Calculated properties

tetragonal CsLiZnSe₂ (I4̄m2) was studied in HSE06, where its electron effective mass equals 0.22 m_e.
Within r²SCAN, orthorhombic PtSn₄ (Ccce) is found to have a volume of 23.9 Å³/atom. Experimentally, it has a volume of 23.39 Å³/atom (diffraction).
Within HISS, orthorhombic Ca₅MgGe₂O₂ (Imm2) is found to have a hole mass (harmonic mean over directions) of 0.135 m_e.
cubic IrRhCdGa (F4̄3m) was studied in HSE06 (remark: without LO-TO splitting), where its highest zone-center phonon equals 212 cm-1.